crystal; space group; case; theory; remark; result; experiment
WSiC₂; R3m; -; DFT (PBEsol); -; average volume per atom 12 A^3/atom; -
MgCdHg₃S₅; R3m; -; r2SCAN+SOC; -; computed minimum direct band gap 0.499 eV; -
MgZn₅Te₆; P3m1; -; hybrid DFT (HSE06); -; computed energy band gap 2.3 eV; -
Si₅C₂Ge₃; Cm; -; DFT (PBEsol); -; average volume per atom 16 A^3/atom; -
Nb₇Pt; I4/mmm; -; hybrid DFT (HSE06); -; computed energy band gap 0.0 eV; -
Fe₂Al₃Ga; C2; biaxially strained by -1% in the (001) plane; CHGNet 0.3.0 (machine-learned potential); -; "strain energy 1.815 meV per atom; mean in-plane stress σ∥ (positive = tensile) -2.170 GPa"; -
LaMnSi₃; Fmm2; -; DFT (LDA); -; density of states within about 0.4 eV of the Fermi energy 0.633 states/eV per atom; -
NaLiBe2P2; P-3m1; -; DFT (PBEsol); -; "elastic stiffness c13 15.57 GPa; elastic stiffness c33 52.81 GPa; elastic stiffness c44 24.78 GPa; Poisson's ratio (Voigt–Reuss–Hill average) 0.191; isotropic aggregate VP 7.471 km/s; polycrystalline shear wave velocity 4.618 km/s"; -
BiRhI₆; C2; -; DFT (LDA); -; average volume per atom 34 A^3/atom; -
MgCd₂S₃; Immm; +4.5% shear, axes [010] and [001]; hybrid DFT (HSE06); -; computed minimum direct band gap 1.703 eV; -
Pb₃SnTe₄; R3̄m; -; DFT (PBEsol); -; E_f -0.4 eV per atom; -
TaNb₂C₂; R3̄m; -; BEEF-vdW; -; average volume per atom 13 A^3/atom; -
Ge₃Si₃C₂; Cm; -; MS0; -; density of states within about 0.2 eV of the Fermi energy 0.047 states/eV per atom; -
MgAlPSe; R3m; -; hybrid DFT (HSE06); -; effective mass of electrons 0.37 m_0; -
GeTa₃C₃Sn; Amm2; -; PET-OMat-S (machine-learned potential); -; average volume per atom 17 A^3/atom; -
LiGaS₂; I4̄2d; -; MACE-MPA-0 (machine-learned potential); -; B0 46 GPa; -
Li₄Ba₂Ca₂Sb₃As; Cm; -; DFT (r2SCAN); doubtful; effective mass of electrons 0.41 m_0; -
WMoRu₅Ag; Amm2; -; DFT (PBEsol); -; average volume per atom 14 A^3/atom; -
MgZn₂O₃; I4̄m2; biaxially strained by +1% in the (001) plane; SCAN; -; computed minimum direct band gap 1.904 eV; MgZn2O3 (alloy, P63mc): band gap = 3.99 eV (film, optical transmission)
Sr₂GaTaO₆; C2/m; -; DFT (r2SCAN); -; average volume per atom 12 A^3/atom; Sr2GaTaO6 (I4/m): volume = 12.27 Å³/atom (298 K, diffraction)
CaCd₂ZnSe₄; R3m; pressure: 4 GPa; PET-MAD-S 1.6 (machine-learned potential); without LO-TO splitting; maximum zone-center phonon frequency (no LO-TO splitting) 285 cm-1; -
TaNbCo₂Si₂; P4̄m2; under biaxial strain of +1.5% in the (001) plane, other dimensions fixed; r2SCAN+rVV10; -; "strain energy 9.893 meV per atom; mean in-plane stress σ∥ (positive = tensile) 7.117 GPa"; -
CaZnSe₂; R3̄m; -; SevenNet-l3i5 (machine-learned potential); -; "elastic stiffness c11 78.23 GPa; elastic stiffness c12 60.12 GPa; elastic stiffness c13 38.42 GPa; elastic stiffness c33 114.3 GPa; elastic stiffness c44 10.80 GPa"; -
MgIn₂GeO₆; R3; -; SevenNet-0+D3(BJ) (machine-learned potential); -; B0 145 GPa; -